As measured, Bi2Se3 (R-3m) has a bulk modulus of 53 GPa (rhombohedral tetradymite, 300 K, high-pressure powder XRD). optB88-vdW, Reuss's bound, as under hydrostatic pressure predicts that rhombohedral Bi2Se3 [R-3m] has a bulk modulus of 31 GPa.

Experimentally, CuGaTe2 (I-42d) has a bulk modulus of 44 GPa (chalcopyrite). vdW-DF-cx gives chalcopyrite CuGaTe2 a bulk modulus of 54 GPa.